According to PBEsol, BaGaPt (P6_3/mmc) has a lowest optical phonon at the zone centre (negative if imaginary) of 45.68 cm⁻¹, a resistivity from phonons at 300 K (in the basal plane) of 27.84 μΩ cm, a resistivity from phonons at 300 K (along c) of 45.84 μΩ cm, an electron-phonon coupling constant λ of 0.536 and an electrons' mean free path at 300 K of 4.979 nm. According to PBEsol, NbRu3 (Pm-3m) (lattice parameters set to NbNi3 values) has a lowest optical phonon at the zone centre (negative if imaginary) of 220.4 cm⁻¹. According to PBEsol, CaGaPdZn (R3m) has a lowest optical phonon at the zone centre (negative if imaginary) of 73.03 cm⁻¹, a resistivity from phonons at 300 K (in the basal plane) of 23.76 μΩ cm, a resistivity from phonons at 300 K (along c) of 105.6 μΩ cm, an electron-phonon coupling constant λ of 0.976 and an electrons' mean free path at 300 K of 3.888 nm. At the PBEsol level, Ruddlesden-Popper Sr2TiO4 (I4/mmm) (+4.5% shear strain between [100] and [001]) shows a lowest optical phonon at the zone centre (negative if imaginary) of 111.9 cm⁻¹, a mean electronic relative permittivity of 5.035 and a long-wavelength refractive index (mean over directions) of 2.244. Experimentally, unstrained Sr2TiO4 (I4/mmm) has an electronic permittivity of 4.5 (powder, infrared reflectivity fit). According to PBEsol, Sc3InYN5 (Imm2) has a lowest optical phonon at the zone centre (negative if imaginary) of 101.1 cm⁻¹. At the vdW-DF-C09 level, Cu2Pt (P-3m1) shows a lowest optical phonon at the zone centre (negative if imaginary) of 88.03 cm⁻¹. According to r2SCAN, HfZr2Pd (P4/mmm) has a lowest optical phonon at the zone centre (negative if imaginary) of 90.57 cm⁻¹. According to r2SCAN, As2BaTi (P6_3/mmc) has a lowest optical phonon at the zone centre (negative if imaginary) of 65.48 cm⁻¹. At the HSE06+D3(BJ) level, Al3InSe4 (P6_3mc) shows a lowest optical phonon at the zone centre (negative if imaginary) of 14.77 cm⁻¹. At the PBEsol level, Ba3HgN2O (P4/mmm) shows a lowest optical phonon at the zone centre (negative if imaginary) of 47.40 cm⁻¹. At the PBEsol level, RhAg4 (I4/m) shows a lowest optical phonon at the zone centre (negative if imaginary) of 115.0 cm⁻¹. At the PBEsol level, AlN7Sc6 (Immm) (remark: doubtful: the smearing may have much effect on the result) shows a lowest optical phonon at the zone centre (negative if imaginary) of 84.86 cm⁻¹. According to r2SCAN, Fe2InY3 (P4/mmm) (remark: doubtful: it relaxed to a cell whose proportions differ from the given one's by over 8%) has a lowest optical phonon at the zone centre (negative if imaginary) of 58.89 cm⁻¹. According to PBEsol, BaRh2Zn3 (P6/mmm) has a lowest optical phonon at the zone centre (negative if imaginary) of 68.35 cm⁻¹. According to PET-OMAD-S (machine-learned potential), AgAu2Zn (P4/mmm) has a lowest optical phonon at the zone centre (negative if imaginary) of 61.57 cm⁻¹. At the MACE-MPA-0 (machine-learned potential) level, CaGa2O6Ti (R3) shows a lowest optical phonon at the zone centre (negative if imaginary) of 128.9 cm⁻¹.